Simulation summary

DFT-r2SCAN predicts that Ti$_{4}$NbC$_{3}$N$_{2}$ (No. 160) has a mass density of 5.72 g/cm³, an energy relative to the most stable decomposition products of 24 meV per atom, a crystal binding energy relative to isolated atoms of 7.06 eV atom⁻¹ and an electronic DOS g(E$_{F}$) of 0.34 per eV per atom.
r²SCAN+rVV10 predicts that BeSiN$_{2}$ (No. 112) has a V/N of 8.3 Å^3/atom. As measured, BeSiN2 (Pna21) has a volume of 8.36 Å³/atom (diffraction).
r²SCAN+U predicts that PbNi2V2O8 (I41cd) has a maximum local magnetic moment of 1.68 μ_B, a saturation magnetization of 0.00 T and a FM stabilisation energy against the most favourable competing order of -14 meV per magnetic atom.
r²SCAN with independent particles and HSE06's gap, where absorption reaches 1 per μm gives ε-GaSe a photon energy at α = 1 × 10⁴ cm⁻¹ of 2.00 eV.
DFT-HSE06 predicts that CdSiAs$_{2}$ (No. 115) has a calculated E$_{gap}$ of 0.31 eV. Experimentally, CdSiAs2 (I-42d) has a band gap of 1.6 eV.
r²SCAN+rVV10 predicts that OsSiS (Pmn21) has a shear modulus of elasticity of 138 GPa and an elastic modulus (E) of 334 GPa.
r²SCANh gives Li$_{3}$MnAl$_{3}$O$_{8}$ (No. 166) a formation energy of -2.78 eV atom⁻¹.
r²SCAN+rVV10 gives CdAlSbSe (No. 31) a bulk elastic modulus of 53 GPa.
DFT-r2SCAN predicts that CaY$_{4}$ReIr$_{2}$AlH$_{24}$ (No. 160) has a bulk elastic modulus of 67 GPa.
AMSET without the carriers' screening of phonons (r²SCAN's bands fitted to HSE06's, with spin-orbit coupling) predicts that ScSeS (No. 2) has a μ$_{e}$ (AMSET, 600 K) of 9 cm²/Vs, an AMSET-calculated power factor (PF) at 600 K, maximised over electron concentration of 19.9 μW/(cm K²), an n-type Seebeck coefficient S (10¹⁹ cm⁻³, 600 K, AMSET) of -511 uV/K, a peak n-type ZT at 600 K with an assumed lattice thermal conductivity of 0.83, a μ$_{e}$ (AMSET, 600 K, second-best axis) of 1 cm²/Vs and an inverse electron lifetime due to polar phonons in the impurity-free crystal at 600 K of 244.6 per ps.
DFT-r2SCAN gives a (10$\bar{1}$4)-oriented surface of TiVC$_{2}$ (No. 164) an electron work function of 4.19 eV.
r²SCAN+rVV10 gives a (100)-oriented surface of In$_{4}$Se$_{3}$S$_{2}$ (No. 12) an E$_{surf}$ of 0.29 J/m2.